DFT results

* cubic Al3Ge [Fm-3m, cubic]: r²SCAN+rVV10 volume 17 Å³/atom
* monoclinic Cu2GeS3, +0.75% equibiaxial strain in (001): HSE06 calculated band gap 1.3 eV; vs lab value: unstrained Cu2GeS3 (Cc): band gap 1.59 eV (exciton photoluminescence)
* Hf2Zr3TaCu2 [I4mm]: BEEF-vdW density of states within about 0.4 eV of the Fermi level 0.944 states/eV per atom, energy of mixing from HfZr2Cu and HfTa2Cu in the P4/mmm structure 19.63 meV/atom
* rhombohedral LiScSn2O6 [R3, rhombohedral]: PET-OMat-S (machine-learned potential) (remark: without LO-TO splitting) highest zone-center phonon frequency 647 cm-1
* tetragonal TiPd2Sn [P4/mmm, tetragonal]: PBEsol bulk modulus 146 GPa
* rhombohedral HfS2 [R-3m, rhombohedral], -1% [0001] uniaxial strain: HSE06+D3 calculated band gap 1.8 eV; vs lab value: unstrained HfS2 (P-3m1): band gap 2.06 eV (20 K, transmittance and thermoreflectance)
* rhombohedral Zr2AlC [R-3m, rhombohedral]: PBEsol volume 17 Å³/atom
* TaWN2 [P-6]: MS0 calculated band gap 0.0 eV
* tetragonal AlSb [P4_2/mnm, tetragonal]: HSE06 calculated band gap 1.3 eV; vs lab value: AlSb (zincblende, F-43m): band gap 1.62 eV
* hexagonal ZrCuSn [P-6m2, hexagonal], lattice fixed to that of ZrCuGa: HSE06 density of states within about 0.4 eV of the Fermi level 0.323 states/eV per atom
* orthorhombic NiP2 [Pnnm, orthorhombic]: HSE06 (remark: doubtful: it includes the strain energy of another functional's geometry) formation energy -0.4 eV/atom; vs lab value: NiP2 (C2/c): formation enthalpy -30.9 kcal/mol, or -0.447 eV/atom (298 K)
* LaAgPb [P63mc]: HSE06 (remark: without LO-TO splitting) highest zone-center phonon frequency 138 cm-1